First-principles data

Task: estimate the r2SCAN+U result for titanium(III) oxide (space group C2/c).
Answer: volume 10.8 Å3/atom
In experiments on Ti2O3 (R-3c), the volume is 10.44 Å³/atom (diffraction).